DFT results

Experimentally, NdGaO3 (Pnma) has a Debye temperature of 514.2 K (77 K, from elastic constants, ultrasonic elastic constants). With MS2, we obtain for orthorhombic perovskite NdGaO₃ a longitudinal sound velocity of 6.24 km s⁻¹, a transverse sound speed cT of 3.34 km s⁻¹ and a θ_Debye of 490 K.

As measured, Ni (Fm-3m) has a longitudinal speed of sound of 6030 m/s, a transverse speed of sound of 3 km/s (approximate) and a Debye temperature of 456 K (calorimetric, low-temperature limit). With PBE+D3, we obtain for γ-Ni a longitudinal sound velocity of 6.25 km s⁻¹, a transverse sound speed cT of 3.40 km s⁻¹ and a θ_Debye of 509 K.

As measured, EuTe (Fm-3m) has a Debye temperature of 140 K (calorimetric, specific heat). Calculations on rock-salt EuTe with r2SCAN yield a longitudinal sound velocity of 3.27 km s⁻¹ and a θ_Debye of 193 K.

Experiment gives KF (Fm-3m) a longitudinal speed of sound of 4.651 km/s (rock salt, 298 K, Hill average of single-crystal constants, ultrasonic pulse), a transverse speed of sound of 2.549 km/s (rock salt, 300 K, Hill average of single-crystal constants, ultrasonic pulse) and a Debye temperature of 336 K (cubic). With r2SCAN+D3, we obtain for KF (Fm-3m) a longitudinal sound velocity of 4.89 km s⁻¹, a transverse sound speed cT of 2.68 km s⁻¹ and a θ_Debye of 326 K.